BaAl₂PtAu in I4mm, #107 / MACE-MPA-0 (machine-learned potential) / stiffness matrix element C44: 33.36 GPa / Voigt-Reuss-Hill Poisson ratio ν_VRH: 0.294 / longitudinal wave velocity of the polycrystalline aggregate: 3.061 km/s / isotropic aggregate VS: 1.655 km/s / Debye temperature derived from elastic moduli: 192.8 K
BaPdInSn₂ in I4mm, #107 / SevenNet-l3i5 (machine-learned potential) / stiffness matrix element C44: 16.08 GPa / Voigt-Reuss-Hill Poisson ratio ν_VRH: 0.380 / longitudinal wave velocity of the polycrystalline aggregate: 3.265 km/s / isotropic aggregate VS: 1.436 km/s / Debye temperature derived from elastic moduli: 158.8 K
Ta2GaB in R3m / PET-OMAD-S (machine-learned potential) / stiffness matrix element C44: 118.7 GPa / Voigt-Reuss-Hill Poisson ratio ν_VRH: 0.270 / longitudinal wave velocity of the polycrystalline aggregate: 4.850 km/s / isotropic aggregate VS: 2.723 km/s / Debye temperature derived from elastic moduli: 368.1 K
InGa₆P₇ in I4̄m2, #119 / GFN1-xTB (tight binding) / stiffness matrix element C44: 47.93 GPa / Voigt-Reuss-Hill Poisson ratio ν_VRH: 0.275 / Vickers hardness (empirical model): 5.695 GPa / longitudinal wave velocity of the polycrystalline aggregate: 5.580 km/s / isotropic aggregate VS: 3.111 km/s / Debye temperature derived from elastic moduli: 363.5 K
TaNb in Fd-3m / r2SCAN / stiffness matrix element C44: 40.63 GPa / Voigt-Reuss-Hill Poisson ratio ν_VRH: 0.386 / longitudinal wave velocity of the polycrystalline aggregate: 4.451 km/s / isotropic aggregate VS: 1.919 km/s / Debye temperature derived from elastic moduli: 246.1 K; vs observed: TaNb (alloy, Im-3m): Debye temperature = 260 K (calorimetric, low-temperature specific heat)
SrRhZn in P-6m2 / PET-OMat-S (machine-learned potential) / stiffness matrix element C44: 22.14 GPa / Voigt-Reuss-Hill Poisson ratio ν_VRH: 0.346 / longitudinal wave velocity of the polycrystalline aggregate: 3.740 km/s / isotropic aggregate VS: 1.813 km/s / Debye temperature derived from elastic moduli: 211.0 K
Lu6WS12 in R-3 / SevenNet-0 (machine-learned potential) / stiffness matrix element C44: 28.29 GPa / Voigt-Reuss-Hill Poisson ratio ν_VRH: 0.335 / longitudinal wave velocity of the polycrystalline aggregate: 3.960 km/s / isotropic aggregate VS: 1.975 km/s / Debye temperature derived from elastic moduli: 234.3 K
NbIrNiZn in I4̄m2, #119 / SevenNet-l3i5 (machine-learned potential) / stiffness matrix element C44: 45.07 GPa / Voigt-Reuss-Hill Poisson ratio ν_VRH: 0.411